Simulation summary

- PbSeSnTe (R3m, rhombohedral): HSE06@PBE calculated smallest direct gap 0.163 eV
- baddeleyite-type HfO₂: PET-OMAD-S (machine-learned potential) volume 11 Å³ per atom; vs measured: volume = 11.53 Å³/atom (diffraction)
- Pb2TiSnO6 (Pmm2), +1.5% biaxial strain in the (100) plane: GGA-PBE electron effective mass 0.58 electron masses
- PbCd2SSe2 (P-3m1): WC lowest optical phonon at the zone centre (negative if imaginary) 62.49 cm⁻¹
- VAsBr (P3m1), -2% uniaxial strain along [1-100]: PBE+D3(BJ) magnetic moment 0.2 μB per atom
- Cu3V2Sb4 (P63/mmc): RPBE density of states within about 0.4 eV of the Fermi level 0.497 states/eV per atom
- O₃Sc₂ (R3̄c, rhombohedral): RPBE (remark: doubtful: it includes the strain energy of another functional's geometry) formation energy -3.3 eV per atom; vs measured: O3Sc2 (Ia-3): formation enthalpy = -1906.7 kJ/mol (298 K)
- ordered Ta₀.₅Nb₀.₅WS₄ (Cmmm, orthorhombic), sheared by +3% between the [001] and [100] axes: GGA-PBE calculated band gap 0.0 eV
- Al₁₀CoTa (R3̄, rhombohedral): GGA-PBEsol density 4.639 g/cm³, mean distance to the nearest neighbour 2.677 Å, lattice constant a 4.914 Å, lattice constant c 26.17 Å, mean distance from the Ta site to its 12 nearest neighbours 2.804 Å
- In2AlP3 (P3m1): GFN1-xTB (tight binding) volume 25 Å³ per atom
- ordered In₀.₂₅Al₀.₇₅N (Pm, monoclinic): GGA-PBEsol volume 12 Å³ per atom
- C₄Ta₂TiV (C2/m, monoclinic), ε = +2.4% along [010], all other strain components zero: GGA-PBEsol calculated band gap 0.0 eV
- δ-CsPbI3 (Pnma): GGA-PBE volume 48 Å³ per atom; vs measured: volume = 47.46 Å³/atom (295 K, diffraction)
- Al2Ga2P3As (Pm), at 2 GPa: GW (G0W0 from PBE) calculated band gap 1.9 eV
- zinc-blende SeZn: PBE+D3(BJ) mean electronic relative permittivity 7.230, long-wavelength refractive index (mean over directions) 2.689, birefringence (extraordinary less ordinary index) 0.000; vs measured: electronic permittivity = 5.7, refractive index = 2.66 (at 588 nm)
- NbWSe4 (P-3m1), -2.4% biaxial strain in the (0001) plane: GFN1-xTB (tight binding) calculated band gap 0.0 eV